DFT results

V2S5 in Cmmm (started as Cmmm) was studied in DFT (PBE), where its formation enthalpy equals -0.4 eV atom⁻¹.
Within DFT (PBEsol), Mo6PtAl in Pm-3 (+1.6% (110) biaxial strain) is found to have a crystallographic density Dx of 10.77 g/cm^3, a mean nearest-neighbour (NN) spacing of 2.522 angstrom, a shortest center-to-vertex distance in the Al coordination polyhedron of 2.733 angstrom, a longest Al bond length in the first coordination shell of 2.790 angstrom and a relative change in the (110) interplanar spacing of -1.320 %.
Within RPBE+D3, AlGa5N6 in P-6m2 is found to have a direction-averaged hole mass mh (harmonic mean) of 1.746 m_0.
Within DFT (PBEsol), CaCl2-type CaBr2 in Pnnm is found to have a total (electronic + ionic) dielectric constant of 8.
Ca3CrReSe7 in I4mm was studied in DFT (PBEsol), where its mean density of states in a window of roughly ±0.4 eV centred on EF equals 0.550 states/eV per atom, its electron spin polarization in an energy window around EF equals 13.57 % and its largest on-site spin moment equals 2.925 μB.
Within DFT (PBE), Be3CaO4 in Amm2 is found to have a lowest optical phonon frequency at Γ (imaginary shown as negative) of -81.68 cm^-1.
Within r2SCAN meta-GGA, Ba2RuSnO6 in C2/m (lattice parameters set to Sr2RuSnO6 values) is found to have a total magnetic moment per atom of 0.2 Bohr magnetons per atom.
In the lab, unstrained WSe2 (P63/mmc) shows a refractive index of 4.5 (at 589 nm, only one index listed). Within PBE+D3(BJ), 2H-WSe2 in P63/mmc (-0.8% biaxial strain in the (0001) plane) is found to have a lowest optical phonon frequency at Γ (imaginary shown as negative) of 27.44 cm^-1, an ε∞ (isotropic average) of 13.07 and a mean long-wavelength refractive index of 3.615.
Within DFT (PBEsol), a sheet of BiSbTe3 (both in-plane lattice constants changed by +1.6%) is found to have a strain energy per atom of 3.364 meV/atom and a mean in-plane 2D stress (positive = tensile) of 1.129 N/m.
Ac2ZnSn in Fm-3m (+1% (001) biaxial strain) was studied in MACE-MPA-0 (machine-learned potential), where its volume per atom equals 33 A^3/atom.
WN in P63mc was studied in r2SCAN+rVV10, where its mean density of states in a window of roughly ±0.2 eV centred on EF equals 0.648 states/eV per atom and its Fermi velocity averaged over the Fermi surface equals 4.135 10⁵ m/s.
A sheet of NbOS was studied in DFT (PBE), where its WF equals 6.0 eV.
Cd2Sn2C3 in R3m was studied in SevenNet-l3i5 (machine-learned potential) (remark: without LO-TO splitting), where its highest phonon wavenumber at q = 0 (without LO–TO splitting) equals 544 cm^-1.
Within DFT (PBEsol), a sheet of CdZnF4 (uniaxial strain of +2.4% parallel to the shortest primitive vector) is found to have a calculated band gap of 3.9 eV.
Experimentally, Cr (Im-3m) has a volume of 11.99 Å³/atom (diffraction). Within DFT-LDA, Cr in Im-3m is found to have a volume per atom of 11 A^3/atom.
Experiment gives unstrained Bi2Te3 (R-3m) a smallest direct gap of 0.18 eV. Within DFT-LDA, Bi2Te3 in R-3m (-2.25% (0001) biaxial strain) is found to have a calculated minimum direct energy gap of 0.298 eV.